Au3 Cu1 Sn4 (P-3m1, #164), ε_[1-100] = +1.6%, uniaxial; GGA-PBEsol; average volume per atom: 21.5 Å3/atom
CdMn6CrO12 (R-3); PBE+U; average volume per atom: 10.5 Å3/atom
Zn3PSb (Pmm2); PW91; computed band gap E_g: 0.00 eV
BiInSe2Te, sheet; GGA-PBEsol (remark: doubtful); electron affinity (EA): 5.04 eV
B2 nickel monoaluminide, with the lattice vectors of RuAl; WC+SOC; density of states within about 0.2 eV of the Fermi energy: 0.452 states/eV per atom; maximum spin magnetic moment on a single atom: 0.000 μ_B
HgSnBi2 (R3m); r²SCAN (remark: doubtful: it includes the strain energy of another functional's geometry); E_f: 0.14 eV per atom
C3 Ta2 V1 (Immm, #71), -1.5% (100) biaxial strain; LDA; average volume per atom: 9.9 Å3/atom
Ni3 Ru1 (Pmmn, #59); LDA; average volume per atom: 10.8 Å3/atom
cubic CaVO3; revPBE (remark: doubtful); maximum spin magnetic moment on a single atom: 0.255 μ_B
Mo1 Nb1 W2 (Cmm2, #35), -1% (010) biaxial strain; GGA-PBEsol; average volume per atom: 15.8 Å3/atom
C4 Ru1 Sc3 (Immm, #71), -1% (001) biaxial strain; GGA-PBEsol; average volume per atom: 11.1 Å3/atom; vs experiment: unstrained C4 Ru1 Sc3 (Immm): volume = 11.51 Å³/atom (293 K, diffraction)
Ge3 S4 Se2, two-dimensional (2D) nanosheet, with the lattice vectors of Sn3S4Se2; GGA-PBEsol (remark: doubtful); electron affinity (EA): 5.89 eV